Computed values

We ran PBEsol on PtTe (space group P63/mmc) and found that its volume is 21.4 Å³/atom. In experiments on PtTe (P63/mmc), the volume is 19.93 Å³/atom (diffraction). When BaCaY4O8 (space group F-43m, No. 216) is calculated with r2SCAN, the bulk modulus is 115 GPa. When Sc3SeTeS (space group C2/c, No. 15) is calculated with r2SCAN, the formation energy is -1.70 eV/atom. When rock salt SnSe (space group Fm-3m, No. 225) is calculated with N12, the calculated gap between filled and empty levels is 0.019 eV. We ran r2SCAN on a (010)-oriented FeAuSb4 surface (space group P21/c, No. 14) (slab thickness = 12.8 Å) and found that its density of states within about 0.2 eV of the Fermi level is 0.366 states/eV per atom, its spin polarisation near the Fermi level is 6.03 % and its largest spin moment on one atom is 2.033 μB. We ran r²SCAN+SOC on a (10-10)-oriented La3RhAl3Sn2 surface (space group P-62m, No. 189) (slab thickness = 6.4 Å) and found that its calculated band gap is 0.00 eV. We ran rVV10 on ZrSnSe4 (space group Cmc21, No. 36) and found that its bulk modulus is 27 GPa. We ran PBEsol on ScZr2N3 (space group P-3m1, No. 164) and found that its volume is 11.6 Å³/atom. We ran HSEsol on a (100)-oriented AcZnAsO surface (space group P4/nmm, No. 129) (slab thickness = 4.1 Å) and found that its ionization potential is 4.63 eV. When a nanosheet of Zr3TiSe2Te6 (space group P2/m, No. 10) (2 layers thick) is calculated with r²SCAN+D3(BJ), the cleavage energy is 0.37 J/m2. We ran HSE06 on a neutral Se vacancy in CdZn2S2Se (space group P63mc) (48-atom cell) and found that its calculated widest gap near the Fermi level is 1.933 eV and its calculated gap between filled and empty levels is 1.933 eV. When La5AsP3Sb (space group Cm, No. 8) is calculated with MACE-MPA-0 (machine-learned potential), the transverse speed of sound in a polycrystal is 2.720 km/s and the elastic Debye temperature is 290.2 K. We ran PBEsol on Y2Pd3Pt3Si (space group P1, No. 1) and found that its volume is 17.2 Å³/atom. When the (0001) surface of Ir2In3 (space group P-3m1) (16.5 Å film) is calculated with PBEsol, the surface energy is 1.12 J/m2. We ran BEEF-vdW on the S(P) defect in BaMnP (space group P4/nmm, No. 129) (1/8 substitution) and found that its density of states within about 0.4 eV of the Fermi level is 0.730 states/eV per atom, its spin polarisation near the Fermi level is -21.48 %, its net spin moment of the cell is 11.4 μB and its largest spin moment on one atom is 1.567 μB. When CrIr4 (space group I4/m, No. 87) is calculated with MACE-MPA-0 (machine-learned potential), the formation energy is -0.12 eV/atom.